C6H2N2S2 (P-1): calculated and measured properties

### Volume
| source | value | notes |
|---|---|---|
| r2SCAN+rVV10 | 13.34 Å³/atom | calculated |
| lab | 14.27 Å³/atom | 296 K, diffraction |